Calculated properties

rock-salt scandium monosulfide by DFT (PBEsol) (remark: doubtful) -> electrical resistivity at 300 K 27.8 μΩ cm; vs expt.: resistivity = 20 μΩ cm (300 K)
γ-molybdenum monocarbide, at 5 GPa by DFT (PBEsol) -> electrical resistivity at 300 K 7.2 μΩ cm; vs expt.: MoC (phase not stated) at ambient pressure: resistivity = 49 μΩ cm (293 K)
TaVC₂ (tantalum vanadium carbide) [P6̄m2] by DFT (PBEsol) (remark: doubtful) -> electrical resistivity at 300 K 91.2 μΩ cm
rock-salt tin arsenide [Fm3̄m] by DFT (PBEsol) -> electrical resistivity at 300 K 7.5 μΩ cm; vs expt.: resistivity = 50 μΩ cm (298 K)